At the PET-OMAD-S (machine-learned potential) level, Pt3Pd (I4/mmm) (+1.5% biaxial strain in the (001) plane) shows a lowest ω_opt(Γ) (< 0 if imaginary) of 115.2 cm^-1.

At the SCAN level, Cs2SCl6 (Fm-3m) shows a heat of formation of -1.23 eV per atom.

At the LDA+SOC level, SnV (R-3m) (on the lattice of SiSn) shows an average DOS within approximately ±0.2 eV of the Fermi level of 1.584 states/eV per atom, a largest on-site spin moment of 2.370 μ_B and a largest absolute orbital contribution to an atom's magnetic moment of 0.110 μ_B.

According to PET-MAD-S 1.6 (machine-learned potential), VZr2C3 (Immm) has a compression modulus of 231 GPa.

According to HSE06 hybrid DFT, 2H-CuScO2 (P6_3/mmc) (+2.25% shear strain between [0001] and [11-20]) has a theoretical Eg (direct) of 3.773 eV. When unstrained CuScO2 (3-layer polytype, R-3m) is measured, the optical gap is 3.88 eV (powder, UV-vis absorption spectra).

At the r2SCAN+rVV10 level, MoZrSe3Te (P3m1) (+1% biaxial strain in the (0001) plane, other dimensions held) shows a lowest ω_opt(Γ) (< 0 if imaginary) of 18.52 cm^-1.

According to DFT (PBEsol), V2W3CN4 (P3m1) (remark: without LO-TO splitting) has an ω_max(Γ) of 721 cm^-1.

At the optB88-vdW level, wurtz-stannite Cu2MgSiSe4 (+6.75% shear strain between [010] and [100]) shows a ΔE vs. the undeformed cell of 6.202 meV atom⁻¹ and a τ of 1.287 GPa.